Computed values

Calculations on Ca₃Pd₂Bi₃ (space group No. 63) with r2SCAN, from the optical spectrum yield a plasma energy of the free electrons of 2.58 eV.
Calculations on Y₂O₂(O₂) (space group No. 12) with PBE0 yield a volume of 12.8 Å³ per atom. In experiments on Y2O2(O2) (P21/c), the volume is 17.16 Å³/atom (diffraction).
Calculations on Ba₅Ga₂Bi (space group No. 140) with r2SCAN yield a volume of 41.5 Å³ per atom.
With r2SCAN, from the Fermi surface, we obtain for SrAgGe (space group No. 187) a mean plasma frequency of 4.41 eV.
With r2SCAN, we obtain for the (211) face of L21 ErCu₂In a surface energy of 1.42 J/m².
With ensemble Monte Carlo (on r2SCAN's valleys corrected by HSE06, with an input set by hand), we obtain for CaBi₂Se₄ (space group No. 166) (bands: hse06, direction: fastest, kelvin: 300, field: 100, length: 50, deformation: 0.5) (remark: with an input chosen by hand) a maximum drift velocity of electrons of 0.87 10⁷ cm/s, a field at which electrons reach 90% of their maximum velocity of 52 kV/cm, a drift velocity of electrons at 100 kV/cm of 0.81 10⁷ cm/s, a mean energy of electrons at 100 kV/cm of 0.301 eV, a mean velocity of electrons over their first 50 nm at 100 kV/cm of 1.11 10⁷ cm/s and an electron mobility along the field by Monte Carlo of 190 cm²/(V s).
Calculations on Cu₂SiSe₃ (space group No. 9) (temperature: 300, mass of: Si, mass: 72.6) with Boltzmann equation in the hybrid HSE06, with Si's mass set to 72.6 yield a mean lattice thermal conductivity at 300 K by the Boltzmann equation in HSE06, with one element's mass changed of 1.99 W/(m K), a lattice thermal conductivity in its best direction at 300 K by the Boltzmann equation in HSE06, with one element's mass changed of 2.33 W/(m K), a lattice thermal conductivity in its worst direction at 300 K by the Boltzmann equation in HSE06, with one element's mass changed of 1.68 W/(m K), a ratio of the best direction's lattice thermal conductivity to the worst's at 300 K by the Boltzmann equation in HSE06, with one element's mass changed of 1.39, a mean lattice thermal conductivity with one isotope of each element at 300 K by the Boltzmann equation in HSE06, with one element's mass changed of 2.00 W/(m K) and a mean width of the phonons, as a share of their frequency, at 300 K by the Boltzmann equation in HSE06, with one element's mass changed of 5.43 %.
Calculations on the (112) face of Tl₂SeBr₄ (space group No. 139) with r2SCAN yield a surface energy of 0.10 J/m².
With r2SCAN, we obtain for C₄N₄Te (space group No. 19) a formation energy of 0.53 eV per atom.
With r2SCAN, we obtain for the (112̄) face of Mo₃MnB₄ (space group No. 6) a surface energy of 2.68 J/m².
Calculations on Ag3Cu3P2S8 (space group P1) with r2SCANh yield a calculated band gap of 2.24 eV. As measured, Ag1.5Cu1.5PS4 (alloy, Pmn21) has a band gap of 2.37 eV (diffuse reflectance).
With r2SCAN, we obtain for zinc-blende AlP a bulk modulus of 90 GPa. Experimentally, AlP (F-43m) has a bulk modulus of 95 GPa.